1. lambda-MnO2, neutral manganese-site vacancy, 24-atom host supercell: r2SCAN (remark: not the ground state) average outward displacement of the defect's nearest neighbors 0.193 Å, maximum host-atom displacement 0.326 Å
2. CaS5Sn2 (110) surface (space group P-1), film 7.7 angstroms in thickness: HSE06 EA 5.28 eV
3. Cs2VCl4Br2 (space group I4/mmm), (101) surface, 11.9 Å film: HSE12s EA 4.86 eV
4. wurtzite GaP (space group P63mc), Se substituting for Ga, 12.5% Se: HSE06 computed largest energy gap near the Fermi level 0.461 eV, computed energy of the lowest unoccupied state relative to the highest occupied state 0.000 eV [lab value: GaP (wurtzite, P63mc): band gap 2.13 eV (nanostructure, 4 K)]
5. Ag2RaS4Sn (space group I222): r2SCAN atomic volume 26.4 Å^3/atom
6. LaScBi2O6 (space group R3), N substituting for O (site 2 of 2), 1 in 24: r2SCAN (remark: doubtful: the cell isn't fully relaxed) computed largest energy gap near the Fermi level 1.728 eV, computed energy of the lowest unoccupied state relative to the highest occupied state 1.202 eV
7. B4CO4 (space group I-4), (110) surface, 8.1 Å film: GW (G0W0@r2SCAN) computed band gap 7.24 eV
8. Cd3MgTe5Zn (space group Cm), neutral zinc on the tellurium site (next to 3 Cd and 1 Zn), 30-atom cell, μi = μi(pure element): PBEsol (remark: doubtful) formation energy 3.16 eV
9. BiMg2O6Y (space group R3), tungsten dopant on a bismuth site, site fraction 1/4: PBEsol computed largest energy gap near the Fermi level 1.617 eV, computed energy of the lowest unoccupied state relative to the highest occupied state 0.000 eV
10. Ir3PtSi4Y2 (space group P-4m2): r2SCAN a 4.090 Å, c lattice constant 9.968 Å
11. AgBO2 (space group C2/m), silicon dopant on a boron site, site fraction 1/8: HSE06 (remark: doubtful: it includes the strain energy of another functional's geometry) substitution energy 1.35 eV
12. HfPtSi (space group Pnma): vdW-DF3-opt1 E_form -1.11 eV/atom
13. NbV4In (space group F-43m), neutral V-on-Nb antisite, 24-atom cell, from the pure elements: r2SCAN formation energy 0.69 eV
14. HfSbTe4 (space group C2/m), 2D slab, 1 monolayer: rVV10 density of states N(E) averaged over approximately EF ± 0.2 eV 0.496 states/eV per atom
15. β-P2Zn (space group P21/c), indium dopant on a zinc site (site 1 of 2), site fraction 1/8: HSE06 substitution energy 1.50 eV
16. C2NNbTi2 (space group I4mm), neutral native carbon interstitial, 30-atom cell, μi = μi(pure element): BEEF-vdW (remark: doubtful: it includes the strain energy of another functional's geometry) formation energy 4.66 eV
17. Ag5Cu4 (space group Fmm2): HSE06 computed band gap 0.00 eV
18. BaF6Re (11-20) surface (space group R-3m), film 7.5 angstroms in thickness: r2SCAN maximum spin magnetic moment on a single atom 1.728 Bohr magnetons
19. GaSi3C3N (space group Pm): HSE06 E_form -0.39 eV/atom
20. TiV5 (space group C2/m), scandium dopant on a titanium site, site fraction 1/4: HSE06 substitution energy 0.57 eV
21. Ba6S5Te (space group C2/m), neutral hydrogen in an interstitial position, 36-atom host supercell: r2SCAN net spin magnetic moment per cell 1 Bohr magnetons, maximum spin magnetic moment on a single atom 0.300 Bohr magnetons
22. TlCdBr3 (space group Pnma), (001) surface, 7.6 Å film: HSE06 average nearest-neighbor distance 2.825 Å, film thickness measured between the outermost atomic centers 6.463 Å, shortest nearest-neighbor distance 2.673 Å
23. CrCo5Al4 (space group P4/mmm), (110) surface, 4.0 Å film: r2SCAN (remark: doubtful) density of states N(E) averaged over approximately EF ± 0.2 eV 0.626 states/eV per atom, spin polarization around the Fermi energy 20.47 %, maximum spin magnetic moment on a single atom 3.584 Bohr magnetons
24. ordered Cd0.25Hg0.75Te (space group R3m), neutral mercury-site vacancy (site 1 of 3), 32-atom cell, μi = μi(pure element): PBEsol (remark: doubtful) formation energy 1.55 eV